formula; symmetry; method; remark; result; experiment
Li2TaSbO6; R-3; CHGNet 0.3.0 (machine-learned potential); -; "single-crystal elastic constant C44 90.06 GPa; Poisson's ratio from the Hill-averaged bulk and shear moduli 0.247; longitudinal wave velocity of the polycrystalline aggregate 5.965 km s⁻¹; vt (polycrystal) 3.456 km s⁻¹; Debye characteristic temperature from elastic data 515.3 K"; -
rock-salt NbC; -; r²SCAN; -; "single-crystal elastic constant C44 177.7 GPa; Poisson's ratio from the Hill-averaged bulk and shear moduli 0.224; longitudinal wave velocity of the polycrystalline aggregate 8.758 km s⁻¹; vt (polycrystal) 5.223 km s⁻¹; Debye characteristic temperature from elastic data 768.1 K"; C44 = 150 GPa (rock salt, single crystal), Poisson's ratio = 0.21 (fcc), Debye temperature = 790 K (calorimetric, T³ term of the low-temperature heat capacity)
Ru₆MoNb; P6̄m2; MACE-MPA-0 (machine-learned potential); -; single-crystal elastic constant C44 113.4 GPa; -
SnZr₂Sr₃O₉; P4/mmm; SevenNet-l3i5 (machine-learned potential); -; "single-crystal elastic constant C44 70.91 GPa; Poisson's ratio from the Hill-averaged bulk and shear moduli 0.259; longitudinal wave velocity of the polycrystalline aggregate 7.010 km s⁻¹; vt (polycrystal) 3.999 km s⁻¹; Debye characteristic temperature from elastic data 542.5 K"; -
NiRuHf₂Si₂; R3̄m; PET-OMat-S (machine-learned potential); -; "single-crystal elastic constant C44 63.57 GPa; Poisson's ratio from the Hill-averaged bulk and shear moduli 0.353; longitudinal wave velocity of the polycrystalline aggregate 4.619 km s⁻¹; vt (polycrystal) 2.201 km s⁻¹; Debye characteristic temperature from elastic data 284.4 K"; -
HfZrGeN; R3m; PET-MAD-S 1.6 (machine-learned potential); -; "single-crystal elastic constant C44 94.32 GPa; Poisson's ratio from the Hill-averaged bulk and shear moduli 0.280; longitudinal wave velocity of the polycrystalline aggregate 5.441 km s⁻¹; vt (polycrystal) 3.008 km s⁻¹; Debye characteristic temperature from elastic data 399.6 K"; -
AlIn₂Sb₃; P3m1; GGA-PBEsol; -; "single-crystal elastic constant C44 20.42 GPa; Poisson's ratio from the Hill-averaged bulk and shear moduli 0.285; Vickers hardness (empirical model) 3.496 GPa; longitudinal wave velocity of the polycrystalline aggregate 3.832 km s⁻¹; vt (polycrystal) 2.100 km s⁻¹; Debye characteristic temperature from elastic data 217.8 K"; -
Hg₃S₂Se; I4̄m2; PBE+D3(BJ); doubtful; "single-crystal elastic constant C44 18.09 GPa; Poisson's ratio from the Hill-averaged bulk and shear moduli 0.396; longitudinal wave velocity of the polycrystalline aggregate 3.034 km s⁻¹; vt (polycrystal) 1.257 km s⁻¹; Debye characteristic temperature from elastic data 140.6 K"; -